DFT results

- yttrium boride (YB4) (P4/mbm), (1 0 1) slab, 5.2 Å slab: r2SCAN meta-GGA mean distance to the nearest neighbour 1.845 Å, distance between the film's outermost nuclei 4.513 Å, shortest distance between two atoms 1.531 Å
- hafnium titanium telluride (HfTiTe4) (P-3m1): mBEEF density of states within about 0.4 eV of the Fermi level 0.374 states/eV per atom
- barium lanthanum niobium oxide (Ba2LaNbO6) (C2/m), substitutional Ir on the Nb site, site fraction 1/4: DFT (PBEsol) (remark: doubtful: two programs disagree under PBEsol) largest spin moment on one atom 0.907 μB
- scandium ruthenium carbide (ScRuC2) (P4/nmm): DFT (PBEsol) density of states within about 0.4 eV of the Fermi level 0.494 states/eV per atom
- Ge5Si2C (Cmm2), neutral Ge vacancy (site 3 of 3), 32-atom cell, from the pure elements: HSE06 hybrid DFT (remark: doubtful: it includes the strain energy of another functional's geometry) formation energy 2.2 eV
- Ta-Cr compound TaCr5 (Cmmm): HSE06 hybrid DFT computed band gap 0.0 eV
- magnesium mercury telluride (MgHg3Te4) (R3m), (11-20) slab, 9.2 Å slab: r2SCAN meta-GGA computed band gap 1.3 eV
- V-Cr-Mn compound VCr2Mn (F-43m): DFT (PBEsol) bulk modulus 268 GPa
- Sc5SeS5 (P-1), (0 1 0) slab, 5.5 Å slab: r2SCAN meta-GGA surface energy 1.6 J/m2
- Ag-Zn compound AgZn4 (I4/m): SevenNet-0 (machine-learned potential) (remark: without LO-TO splitting) highest zone-center phonon frequency 136 cm-1
- GdTiO3 (Pnma): PBEsol+U+SOC net magnetic moment 1.4 μB/atom; vs measured: saturation moment per atom 1.216 μB (single crystal, 5 K, vibrating-sample magnetometry at 9 T)
- CdI2-type SiS2, substitutional Mg on the Si site, 6.25% Mg-doped: r²SCAN+rVV10 lattice constant a 3.288 Å, lattice constant c 5.930 Å, mean distance from the doped site to its 6 nearest neighbours 2.496 Å, change in volume per atom 1.060 %
- La2Rh3Ge (R-3m): r²SCAN-L density of states within about 0.4 eV of the Fermi level 0.528 states/eV per atom
- Ca-Mg-Sc compound Ca3Mg4Sc (P4/mmm), (1 1 0) slab, 5.3 Å slab: r²SCAN+D3(BJ) (remark: doubtful) density of states within about 0.2 eV of the Fermi level 0.980 states/eV per atom
- Ti4AuInC2 (P-6m2), Al substituting for In, 1 in 4: r²SCAN-L (remark: doubtful: it includes the strain energy of another functional's geometry) substitution energy -0.1 eV
- L21 MnCo2Sb: DFT (PBEsol) density of states within about 0.4 eV of the Fermi level 0.715 states/eV per atom, spin polarisation near the Fermi level -39.27 %, largest spin moment on one atom 3.413 μB
- ScSe2 (P-1), sheet, 3 layers: rVV10 hole mass (harmonic mean over directions) 1.068 m_e
- magnesium aluminum oxide (MgAl2O4) (Cmcm), substitutional Mo on the Al site, site fraction 1/12: DFT (PBEsol) net spin moment of the cell 3 μB, largest spin moment on one atom 1.740 μB
- tantalum niobium oxide (TaNbO5) (C2), substitutional Cl on the O site (site 1 of 6), site fraction 1/20: DFT (PBEsol) substitution energy 4.0 eV
- lanthanum palladium telluride (LaPd6Te2) (Cm), neutral Pd antisite on the Te site (5-fold site), 36-atom supercell, referenced to the pure elements: SOGGA (remark: doubtful: it includes the strain energy of another functional's geometry) formation energy 2.9 eV
- orthorhombic In2W3O12, (1 0 0) slab, 13.5 Å slab: HSE06 hybrid DFT computed band gap 5.6 eV
- Rb2CaBr4 (C2/m), (100) surface, 12.2 Å film: DFT (PBEsol) electron affinity 1.7 eV
- Li3SbNi2O6 (C2/m): r²SCAN0 computed widest gap near the Fermi level 5.701 eV, computed gap between filled and empty levels 5.701 eV, largest spin moment on one atom 1.764 μB; vs measured: ordered moment 1.62 μB (for Ni, low-temperature neutron powder diffraction)
- indium gallium phosphide (In3GaP4) (I-42m), neutral interstitial In, 32-atom supercell, referenced to the pure elements: HSE06 hybrid DFT (remark: doubtful: it includes the strain energy of another functional's geometry) formation energy 4.2 eV
- Cr3Ir (Pm-3n), Li substituting for Ir, 1 in 8: r²SCAN-L substitution energy 1.7 eV
- Re2SSe3 (P-1), sheet, 1 layer: HISS ionization energy 6.1 eV
- Sr2Ag2NiO2Se2 (I4/mmm), neutral Ag vacancy, 36-atom cell: HSE06 hybrid DFT (remark: doubtful: the run may have ended in a false, metastable or unconverged electronic or spin state) net spin moment of the cell 2.085 μB, largest spin moment on one atom 1.667 μB
- W-Mo-Ir-Ag compound WMoIrAg, slab model of the (001) surface, ca. 10 Å thick, in the ordered crystal's own setting: HISS+SOC work function 4.3 eV
- ZnN2H4Te (P21), neutral vacancy on the H sublattice (site 3 of 4), simulation box of 32 atoms: r²SCAN+rVV10 (remark: doubtful: differences from other cells or methods may come from unequal k-meshes, smearings or other settings) largest spin moment on one atom 0.267 μB
- yttrium scandium aluminum nitride (YSc4AlN6) (C2/m), neutral vacancy on the N sublattice (site 1 of 4), 36-atom supercell, referenced to the pure elements: DFT (PBEsol) formation energy 3.1 eV
- molybdenum cobalt germanide (MoCoGe) (Pnma), (0 0 1) slab, 3.5 Å slab: HSE06 hybrid DFT (remark: doubtful) density of states within about 0.2 eV of the Fermi level 0.354 states/eV per atom
- Mg-Sc-Co compound Mg2Sc2Co (I4/mmm): DFT-LDA density of states within about 0.2 eV of the Fermi level 0.589 states/eV per atom, spin polarisation near the Fermi level -6.55 %, largest spin moment on one atom 0.766 μB